Formula & Symmetry & System & Functional & Result & experiment \\
\hline
cubic nickel chromite & Fd-3m & - & BEEF-vdW & volume 10.6 Å³ per atom & volume = 10.24 Å³/atom (302 K, diffraction) \\
AuBe5-type ZrNi5 & - & - & LAK & spin moment of Zr 0.22 μB; spin moment of Ni 0.98 μB & - \\
cementite (iron carbide) & - & - & DFT (PBE) & spin moment of Fe 1.86 μB & - \\
hcp holmium & - & - & AM05 & volume 29.9 Å³ per atom & volume = 31.12 Å³/atom (diffraction) \\
tetragonal Nb5Ge3 & - & - & vdW-DF-cx & formation energy -0.54 eV per atom & - \\
naquite (iron monosilicide) & - & - & DFT (LDA) & magnetic moment 0.00 μB per atom & FeSi (phase not stated): saturation moment per atom = 0.1 μB (5 K, disordered alloy, per Fe atom, magnetisation measurements) \\
orthorhombic Ba2SiO4 & Pnma & on the r2SCAN structure & DD-RSH-CAM with spin-orbit coupling & computed band gap 8.17 eV & - \\
pyrite-type osmium diselenide & - & - & vdW-DF3-opt2 & formation energy -0.20 eV per atom & formation enthalpy = -120.1 kJ/mol (cubic, 298 K) \\